Formula  Space group  Case  Functional  Remark  Result  expt.
C10H6O6  No. 15  1 GPa  r²SCAN+D3(BJ)  doubtful: two programs disagree under rVV10  lattice constant a 12.63 Å; lattice constant b 6.526 Å; lattice constant c 9.946 Å; shortest distance from H to its first shell of neighbours 1.012 Å; change in volume -5.814 %  C10H6O6 (C2/c): a = 13.226, b = 6.747, c = 10.358 Å (296 K, X-ray diffraction, on the paper's own axes)
Ag2 Ni2 W1  No. 12  -  r2SCAN meta-GGA  -  lattice constant a 8.720 Å; lattice constant c 6.526 Å; density 12.10 g/cm³; mean distance to the nearest neighbour 2.516 Å; β of the conventional cell 131.2 °; shortest distance from W to its first shell of neighbours 2.469 Å  -
As2 Ba2 Mn1 N1 Ni1  No. 1  spiral order, spins rotating in 120° steps  DFT (PBEsol)  -  lattice constant a 4.047 Å; lattice constant b 6.037 Å; lattice constant c 6.686 Å; density 6.455 g/cm³; mean distance to the nearest neighbour 2.239 Å  -
Au7 Cu2 In2  No. 71  +1.5% equibiaxial strain in (001)  r2SCAN meta-GGA  -  lattice constant a 3.817 Å; lattice constant b 8.243 Å; lattice constant c 12.65 Å; density 14.48 g/cm³; mean distance to the nearest neighbour 2.769 Å; shortest distance from In to its first shell of neighbours 2.812 Å  -
Cr1 Hf1 Pt6  No. 123  -  DFT (PBEsol)  -  lattice constant a 3.926 Å; lattice constant c 7.852 Å; density 19.22 g/cm³; mean distance to the nearest neighbour 2.758 Å  -
Hf3IrAu2Al3  P-62m  at 12 GPa  r2SCAN meta-GGA  -  lattice constant a 6.545 Å; lattice constant c 4.022 Å; density 13.39 g/cm³; mean distance to the nearest neighbour 2.599 Å; shortest distance from Au to its first shell of neighbours 2.542 Å; longest distance from Au to its first shell of neighbours 2.816 Å  -
K2LiAg3V2O8  P-4  +1% biaxial strain in the (001) plane  r2SCAN meta-GGA  -  lattice constant a 5.698 Å; lattice constant c 7.211 Å; density 4.529 g/cm³; mean distance to the nearest neighbour 1.991 Å; shortest distance from Ag to its first shell of neighbours 2.268 Å; longest distance from Ag to its first shell of neighbours 2.345 Å  -
β′-MoO3  P21/c  -  r2SCAN meta-GGA  -  lattice constant a 7.206 Å; lattice constant b 7.622 Å; lattice constant c 10.53 Å; density 4.455 g/cm³; mean distance to the nearest neighbour 1.767 Å; β of the conventional cell 132.1 °  a = 7.425 Å (neutron powder diffraction, on the paper's own axes); MoO3 (Pnma): density 4.7 g/cm³ (given as relative density)
CrIr7  Fm-3m  -1.5% biaxial strain in the (111) plane  DFT (PBEsol)  -  lattice constant a 7.561 Å; density 21.48 g/cm³; mean distance to the nearest neighbour 2.653 Å; shortest distance from Cr to its first shell of neighbours 2.653 Å; longest distance from Cr to its first shell of neighbours 2.693 Å; strain normal to the (111) plane 0.694 %  -
Co4RhNiAl6  Imm2  -1% uniaxial strain along [001]  DFT (PBEsol)  -  lattice constant a 4.041 Å; lattice constant b 5.753 Å; lattice constant c 12.03 Å; density 6.642 g/cm³; mean distance to the nearest neighbour 2.442 Å; shortest distance from Rh to its first shell of neighbours 2.499 Å  -
arsenic(II) sulfide  No. 12  -  rVV10  -  lattice constant a 12.91 Å; lattice constant b 3.460 Å; lattice constant c 4.381 Å; density 3.660 g/cm³; mean distance to the nearest neighbour 2.338 Å; β of the conventional cell 96.97 °  AsS (pararealgar, P21/c): density 3.5 g/cm³ (from X-ray cell)
Be3 Pb3 S2 Se4  No. 8  +1.5% [010] uniaxial strain  r2SCAN meta-GGA  -  lattice constant a 15.16 Å; lattice constant b 3.897 Å; lattice constant c 10.30 Å; density 5.615 g/cm³; mean distance to the nearest neighbour 2.340 Å; shortest distance from Pb to its first shell of neighbours 2.694 Å  -
Ga5 In3 S3 Se5  No. 156  -0.75% equibiaxial strain in (0001)  r²SCAN+D3(BJ)  -  lattice constant a 3.762 Å; lattice constant c 32.46 Å; density 4.943 g/cm³; mean distance to the nearest neighbour 2.470 Å; shortest distance from In to its first shell of neighbours 2.497 Å; longest distance from In to its first shell of neighbours 2.785 Å  -
Al5 Ni3  No. 12  -3% equibiaxial strain in (001)  r2SCAN meta-GGA  -  lattice constant a 10.21 Å; lattice constant b 2.724 Å; lattice constant c 8.869 Å; density 5.136 g/cm³; mean distance to the nearest neighbour 2.432 Å; shortest distance from Ni to its first shell of neighbours 2.411 Å  -
Co1 Fe2 Mn3  No. 10  8 GPa  DFT (PBEsol)  -  lattice constant a 4.194 Å; lattice constant b 2.400 Å; lattice constant c 5.906 Å; density 9.367 g/cm³; mean distance to the nearest neighbour 2.394 Å; shortest distance from Mn to its first shell of neighbours 2.393 Å  -
neodymium copper oxide  No. 139  4.5 GPa  DFT (PBEsol)  -  lattice constant a 3.868 Å; lattice constant c 11.59 Å; density 7.972 g/cm³; mean distance to the nearest neighbour 2.133 Å; shortest distance from O to its first shell of neighbours 1.934 Å; longest distance from O to its first shell of neighbours 2.282 Å  Nd2CuO4 (I4/mmm) at ambient pressure: a = 3.938, c = 12.14 Å (20 K, diffraction); Nd2CuO4 (tetragonal, I4/mmm) at ambient pressure: density 7.3 g/cm³
Pb1 S2 Se2 Zn3  No. 35  -  DFT (PBEsol)  -  lattice constant a 7.792 Å; lattice constant b 9.064 Å; lattice constant c 5.247 Å; density 5.606 g/cm³; mean distance to the nearest neighbour 2.416 Å  -
C4H4TlI3N2  No. 2  -  r²SCAN+D3(BJ)  -  lattice constant a 7.388 Å; lattice constant b 9.527 Å; lattice constant c 9.618 Å; density 3.804 g/cm³; mean distance to the nearest neighbour 1.571 Å; shortest distance from N to its first shell of neighbours 1.330 Å  -
diindium trioxide  No. 12  2 GPa  r2SCAN meta-GGA  -  lattice constant a 13.63 Å; lattice constant b 3.299 Å; lattice constant c 8.288 Å; density 7.569 g/cm³; mean distance to the nearest neighbour 2.133 Å; shortest distance from In to its first shell of neighbours 2.077 Å  In2O3 (bcc, Ia-3) at ambient pressure: density 7.18 g/cm³
Mo1 O8 V2  No. 12  8 GPa  r2SCAN meta-GGA  -  lattice constant a 18.93 Å; lattice constant b 3.670 Å; lattice constant c 3.786 Å; density 4.113 g/cm³; mean distance to the nearest neighbour 1.746 Å; shortest distance from Mo to its first shell of neighbours 1.835 Å  -
C4 Cl4 S3  No. 2  +0.75% equibiaxial strain in (001)  HSE06+D3  -  lattice constant a 7.933 Å; lattice constant b 8.126 Å; lattice constant c 8.775 Å; density 1.886 g/cm³; mean distance to the nearest neighbour 1.645 Å; shortest distance from Cl to its first shell of neighbours 1.682 Å  -
Rb3CoH6  Fm-3m  +1.2% biaxial strain in the (111) plane  HSE06 hybrid DFT  -  lattice constant a 8.586 Å; density 3.373 g/cm³; mean distance to the nearest neighbour 1.977 Å; shortest distance from H to its first shell of neighbours 1.569 Å; longest distance from H to its first shell of neighbours 1.569 Å; strain normal to the (111) plane -0.842 %  -
Cd1 Se4 Te1 Zn4  No. 160  +2% equibiaxial strain in (0001)  HSE06 hybrid DFT  -  lattice constant a 4.217 Å; lattice constant c 50.69 Å; density 5.217 g/cm³; mean distance to the nearest neighbour 2.518 Å; shortest distance from Se to its first shell of neighbours 2.468 Å; longest distance from Se to its first shell of neighbours 2.638 Å  -
Nb5 Pb1  No. 65  -0.5% equibiaxial strain in (010)  r2SCAN meta-GGA  -  lattice constant a 4.654 Å; lattice constant b 13.91 Å; lattice constant c 3.480 Å; density 9.903 g/cm³; mean distance to the nearest neighbour 2.847 Å; shortest distance from Pb to its first shell of neighbours 2.906 Å  -
caesium manganese bromide  No. 194  +2% equibiaxial strain in (0001)  DFT (PBEsol)  not the ground state  lattice constant a 7.695 Å; lattice constant c 6.365 Å; density 4.350 g/cm³; mean distance to the nearest neighbour 2.895 Å; shortest distance from Mn to its first shell of neighbours 2.657 Å; longest distance from Mn to its first shell of neighbours 2.657 Å  unstrained CsMnBr3 (CsNiCl3 type, P63/mmc): density 4.34 g/cm³ (X-ray density); unstrained CsMnBr3 (P63/mmc): a = 7.618, c = 6.519 Å (powder X-ray diffraction)
MnRu3  Pmmn  +2.4% biaxial strain in the (001) plane  r2SCAN meta-GGA  -  lattice constant a 4.284 Å; lattice constant b 5.447 Å; lattice constant c 4.543 Å; density 11.22 g/cm³; mean distance to the nearest neighbour 2.598 Å; shortest distance from Mn to its first shell of neighbours 2.600 Å  -
TiNb2WCo2  I4mm  -1.5% biaxial strain in the (001) plane  r2SCAN meta-GGA  -  lattice constant a 4.372 Å; lattice constant c 18.17 Å; density 10.24 g/cm³; mean distance to the nearest neighbour 2.635 Å; shortest distance from Ti to its first shell of neighbours 2.586 Å; longest distance from Ti to its first shell of neighbours 3.182 Å  -
Se8 V1 W3  No. 25  -1% equibiaxial strain in (010)  r²SCAN+D3(BJ)  -  lattice constant a 3.270 Å; lattice constant b 12.95 Å; lattice constant c 5.673 Å; density 8.532 g/cm³; mean distance to the nearest neighbour 2.503 Å; shortest distance from Se to its first shell of neighbours 2.465 Å  -
Nb2V2C3  C2/m  -  r2SCAN meta-GGA  -  lattice constant a 10.39 Å; lattice constant b 3.073 Å; lattice constant c 5.218 Å; density 6.736 g/cm³; mean distance to the nearest neighbour 2.057 Å; β of the conventional cell 106.6 °  -
As4 Bi4 Ga1 In7  No. 6  +0.5% [010] uniaxial strain  r2SCAN meta-GGA  -  lattice constant a 7.790 Å; lattice constant b 4.527 Å; lattice constant c 15.01 Å; density 6.401 g/cm³; mean distance to the nearest neighbour 2.702 Å; shortest distance from Bi to its first shell of neighbours 2.729 Å  -
Ge4 Pd3 Sr2 Zn1  No. 115  -0.5% [001] uniaxial strain  r2SCAN meta-GGA  -  lattice constant a 4.386 Å; lattice constant c 10.31 Å; density 7.122 g/cm³; mean distance to the nearest neighbour 2.701 Å; shortest distance from Ge to its first shell of neighbours 2.527 Å; longest distance from Ge to its first shell of neighbours 2.573 Å  -
Ag1 La4 Pd1 Sn8  No. 8  -  r2SCAN meta-GGA  -  lattice constant a 9.090 Å; lattice constant b 9.025 Å; lattice constant c 9.747 Å; density 7.344 g/cm³; mean distance to the nearest neighbour 2.898 Å; β of the conventional cell 103.5 °  -